C5H10N2O8Zn (P-1): calculated and measured properties

Volume. Experiment gives 9.56 Å³/atom (293 K, diffraction). Calculations give 9.21 Å³/atom with r²SCAN+rVV10.